| Compound | Space group | Method | Bulk elastic modulus [GPa] | measured |
|---|---|---|---|---|
| trigonal Al₃LiSe₁₄Y₆ | P3, no. 143 | r2SCAN | 54 | - |
| monoclinic Al₃GaTe₆ | P2₁, no. 4 | r2SCAN+rVV10 | 19 | - |
| cubic FeGeIrOs | F4̄3m, no. 216 | r2SCAN | 261 | - |
| Cu4O4N | P-1 | r2SCAN+U+rVV10 | 58 | - |
| hexagonal AuMo₂N₃ | P6̄m2, no. 187 | r2SCAN | 285 | - |
| VW2Ni4Pt2 | Immm | r2SCAN | 273 | - |
| tetragonal La₂O₂Sn | I4/mmm, no. 139 | r2SCAN | 57 | - |
| cubic Ca₂N | Fd3̄m, no. 227 | r2SCAN+rVV10 | 47 | Ca2N (R-3m): bulk modulus 45 GPa (synchrotron powder XRD in a diamond-anvil cell at room temperature) |
| tetragonal Hf₃PoTeTi | P4mm, no. 99 | r2SCAN+D4 | 47 | - |
| monoclinic C₅Hf₄Ta₂ | C2/m, no. 12 | r2SCAN | 234 | - |
| tetragonal Cu₂Ge₅Ni₁₃ | P4/m, no. 83 | r2SCAN | 207 | - |
| monoclinic C₉F₆LiSc₇Ta₄W | Cm, no. 8 | r2SCAN | 103 | - |
| CoAlO3 | P21/c | r2SCAN | 266 | - |
| tetragonal CuNi₉RbTe₂Zn₈ | I4̄m2, no. 119 | r2SCAN | 75 | - |
| Ti5Au4C4 | R-3m | r2SCAN | 187 | - |
| rhombohedral Lu₂O₅Se₂Ti₂ | R3m, no. 160 | r2SCAN | 55 | - |